| formula | space group | case | theory | remark | theoretical band gap [eV] | expt. |
|---|---|---|---|---|---|---|
| orthorhombic AsNiV | Pnma, no. 62 | [100] axis strained uniaxially by +3% | DFT-HSE06 | - | 0.0 | - |
| monoclinic AgTa₅ | C2/m, no. 12 | - | DFT-HSE06 | - | 0.0 | - |
| C4H6N2S2Sn | Pmmn | at 3 GPa | HSE06+D3 | - | 4.8 | - |
| trigonal MgN₂Zr | P3m1, no. 156 | - | DD-RSH-CAM | - | 3.7 | - |
| rhombohedral Au₂PdY₄Zn | R3̄m, no. 166 | - | optB86b-vdW | - | 0.0 | - |
| cubic BaCaGaO₆Ru | F4̄3m, no. 216 | - | rVV10 | not the ground state | 0.2 | - |
| rhombohedral Nb₂O₈Pb₃ | R3̄m, no. 166 | - | DFT-HSE06 | - | 4.1 | Nb2O8Pb3 (phase not stated): band gap = 2.72 eV |
| Mg2Zn2SiGeO8 | Cm | at 16 GPa | DFT-PBEsol | - | 2.3 | - |
| monoclinic MoS₄W | Cm, no. 8 | - | HSE06+D3(BJ) | - | 1.5 | MoS4W (alloy, P63/mmc): band gap = 1.4 eV (photoluminescence at ambient conditions) |
| tetragonal MoZr₈ | I4/mmm, no. 139 | - | DFT-PBEsol | - | 0.0 | - |
| trigonal LiP₂Pd₂Sm | P3̄m1, no. 164 | [11̄00] axis strained uniaxially by -1.2% | DFT-PBEsol | - | 0.0 | - |
| orthorhombic Co₂Fe₆NiPt₃ | Amm2, no. 38 | (100) plane strained biaxially by +2.25%, remaining dimensions unchanged | DFT-PBEsol | - | 0.0 | - |
| Rb2CsNbO4 | I-4 | - | revPBE0 | - | 5.6 | - |
| monoclinic Br₄C | C2/c, no. 15 | - | HSE06+D3(BJ) | - | 4.2 | - |
| monoclinic As₄B₂In₃Sb | Cm, no. 8 | - | GW (G0W0@r2SCAN) | - | 0.5 | - |
| tetragonal Bi₂Hf₂PdRu | I4̄2d, no. 122 | - | AM05 | - | 0.3 | - |
| Ag2Cu3CoSn2 | Pm | at 6 GPa | MS1 | - | 0.0 | - |
| tetragonal O₆Sr₂TiZr | P4/mmm, no. 123 | - | DFT-PBEsol | - | 1.8 | - |
| Y3InS6 | Cmc21 | -1.5% uniaxial strain along [100] | Hartree-Fock | - | 9.4 | - |
| monoclinic Hg₄Mg₂SSe₄Te | Cm, no. 8 | - | M06-SX | - | 1.1 | - |
| TiNiSi-type GePtTi | - | -0.75% biaxial strain parallel to (001) | DFT-r2SCAN | - | 0.0 | - |
| orthorhombic Al₃In₃N₃P₂Sb | Pmm2, no. 25 | (100) plane strained biaxially by +1%, remaining dimensions unchanged | DFT-HSE06 | - | 0.0 | - |
| BaCuPS4 | I-4 | +3% biaxial strain in the (001) plane | DFT-HSE06 | - | 3.4 | - |
| trigonal CdHgS₆Zn₄ | P3m1, no. 156 | - | DFT-HSE06 | - | 1.8 | - |